Computed values

ZnGeBr6 (space group R3, #146) by PBE+D3(BJ) → atomic volume 28 Å3/atom
WSiC2 (space group P3m1, #156) by r2SCAN meta-GGA → atomic volume 12 Å3/atom
SnGeBi4Te8 (space group C2/m) by r2SCAN+rVV10 → atomic volume 33 Å3/atom
ScGaInAlO6 (space group Cm, #8) by MACE-MPA-0 (machine-learned potential) → atomic volume 12 Å3/atom
InGa3O6 (space group R3, #146) by SevenNet-l3i5+D3(BJ) (machine-learned potential) → atomic volume 11 Å3/atom
GeC3 (space group P-4m2, #115) by DFT-LDA → atomic volume 8 Å3/atom
WGeSi (space group I4mm, #107) by PET-OMAD-S (machine-learned potential) → atomic volume 14 Å3/atom
Ni3Sn4 (space group C2/m, #12) by DFT (PBEsol) → atomic volume 17 Å3/atom; vs expt.: volume = 17.86 Å³/atom (diffraction)
ZrNbC2 (space group R-3m) by DFT (PBEsol) → atomic volume 12 Å3/atom
In5GaPAs5 (space group Cm, #8) by DFT (PBE) → atomic volume 28 Å3/atom
MgCr2Se4 (space group Fd-3m, #227) by DFT (PBEsol) → atomic volume 21 Å3/atom
SiGe3N4O2 (space group P1, #1) by MACE-MPA-0 (machine-learned potential) → atomic volume 14 Å3/atom
lanthanum tantalate (space group C2/c, #15) by DFT (PBEsol) → atomic volume 14 Å3/atom; vs expt.: LaTaO4 (Cmc21): volume = 13.72 Å³/atom (diffraction)
TiMo2VTe8 (space group Pm, #6) by PBE+D3(BJ) → atomic volume 24 Å3/atom
Ag3In4Bi (space group Pm) by PET-MAD-S 1.6 (machine-learned potential) → atomic volume 24 Å3/atom
MoReS2Te2 (space group Imm2, #44) by PET-MAD-S 1.6 (machine-learned potential) → atomic volume 22 Å3/atom
InAlPBi (space group Pmm2, #25) by DFT (PBEsol) → atomic volume 28 Å3/atom
CdZnO2 (space group P-4m2, #115) by PBE+D3(BJ) → atomic volume 14 Å3/atom
In4Sb3As (space group P-43m, #215) by DFT (PBE) → atomic volume 35 Å3/atom
indium(I) iodide (space group Cmcm, #63) by rev-vdW-DF2 → atomic volume 37 Å3/atom; vs expt.: volume = 37.20 Å³/atom (diffraction)
Al2NP (space group R3m, #160) by PET-OMat-S (machine-learned potential) → atomic volume 15 Å3/atom
NbV (space group Pm-3m, #221) by PET-OMAD-S (machine-learned potential) → atomic volume 15 Å3/atom
Bi4S4I3Cl (space group Pm, #6) by SevenNet-0+D3(BJ) (machine-learned potential) → atomic volume 29 Å3/atom
LaMnSi (space group P4/nmm, #129) by MACE-MPA-0 (machine-learned potential) → atomic volume 21 Å3/atom
NbW3 (space group Fm-3m, #225) by AM05 → atomic volume 16 Å3/atom
Ba3SrTa2O9 (space group P-3m1) by MACE-MPA-0+D3(BJ) (machine-learned potential) → atomic volume 16 Å3/atom; vs expt.: Ba3SrTa2O9 (P63/mmc): volume = 16.34 Å³/atom (diffraction)
CdHgTe2 (space group Cm, #8) by r2SCAN meta-GGA → atomic volume 35 Å3/atom
BaNa2S2 (space group P-3m1, #164) by DFT (PBEsol) → atomic volume 26 Å3/atom
Mg3CdO4 (space group Pm-3m, #221) by DFT (PBE) → atomic volume 11 Å3/atom
K5AuSb2 (space group R-3m, #166) by PET-OMat-S (machine-learned potential) → atomic volume 38 Å3/atom
PtAu (space group P4/mmm, #123) by PET-MAD-S 1.6 (machine-learned potential) → atomic volume 16 Å3/atom
NaLiTaNbO6 (space group R3, #146) by MACE-MPA-0 (machine-learned potential) → atomic volume 12 Å3/atom